First-principles data

## SmKCs2Cl6 (Fm-3m, No. 225)
r2SCAN+rVV10 results
remark: 4f levels left out
calculated band gap: 5.7 eV

## SnCdTl2O6 (R3, No. 146)
hybrid DFT (HSE06) results
calculated band gap: 1.1 eV

## ordered In0.5Ga0.5N (Pmc21, No. 26)
GW (G0W0 from r2SCAN) results
calculated band gap: 1.6 eV
measured: In0.5Ga0.5N (alloy, wurtzite, P63mc): band gap = 1.75 eV (film, 295 K, optical absorption)

## IrZnBi (I4/mmm)
DFT (r2SCAN) results
calculated band gap: 0.0 eV

## MgTiMoO6 (P42nm)
hybrid DFT (HSE06) results
calculated band gap: 2.6 eV

## C14H18Cl2N6O6Pd (P-1)
hybrid DFT (HSE06) results
calculated band gap: 3.3 eV

## Sn3In4 (P21/m, No. 11)
hybrid DFT (HSE06) results
calculated band gap: 0.0 eV

## AgSeO4 (P-1, No. 2)
hybrid DFT (HSE06) results
calculated band gap: 2.1 eV